Computed values

At the B3LYP level, W_S⁰ in WSSe (P-6m2) (24-atom supercell) (remark: doubtful) shows a theoretical widest gap near the Fermi level of 1.044 eV. Experiment gives WSSe (P3m1) an optical gap of 1.9 eV (film, 1 layer, 0 K, photoluminescence). At the GGA-PBEsol level, the (110) facet of AuGaAl (P4mm) (8.6 Å thick layer) (remark: doubtful) shows a work function of 4.7 eV. At the HSE level, an isolated sheet of rucklidgeite (PbBi2Te4) (R-3m) (1 ML) shows an electron affinity of 4.3 eV. At the GGA-PBEsol level, v_As⁰ (site 1 of 2) in InAl3NAs3 (Cm) (32-atom supercell, referenced to the pure elements) shows a formation energy of 2.2 eV.